Computed values

wurtzite InP (P63mc), +4.5% shear strain between [11-20] and [0001] by Vashishta (force field) (remark: without LO-TO splitting) -> highest zone-center phonon 351 cm⁻¹; vs lab value: unstrained InP (zinc blende, F-43m): highest zone-centre phonon 302 cm⁻¹ (confocal micro-Raman)
CsRbTeF₆ (P3, No. 143) by PET-MAD-S 1.6 (machine-learned potential) (remark: without LO-TO splitting) -> highest zone-center phonon 527 cm⁻¹
Ni₂PtMn (P4/mmm, No. 123) by MACE-MPA-0 (machine-learned potential) (remark: without LO-TO splitting) -> highest zone-center phonon 247 cm⁻¹
InGaAl3N5 (Imm2) by PET-OMAD-S (machine-learned potential) (remark: without LO-TO splitting) -> highest zone-center phonon 775 cm⁻¹
MgNi2Al (P4/mmm), +0.75% uniaxial strain along [110] by MACE-MPA-0 (machine-learned potential) (remark: without LO-TO splitting) -> highest zone-center phonon 301 cm⁻¹
Ta₂NbCN₂ (Pm, No. 6), [100]–[010] shear strain: +3% by PET-OMat-S (machine-learned potential) (remark: without LO-TO splitting) -> highest zone-center phonon 710 cm⁻¹
CdSnSiO₅ (C2/c, No. 15), under uniaxial strain of -2.4% in the [001] direction by r2SCAN (remark: without LO-TO splitting) -> highest zone-center phonon 961 cm⁻¹
Zn2AlBiO6 (R3) by r2SCAN (remark: without LO-TO splitting) -> highest zone-center phonon 625 cm⁻¹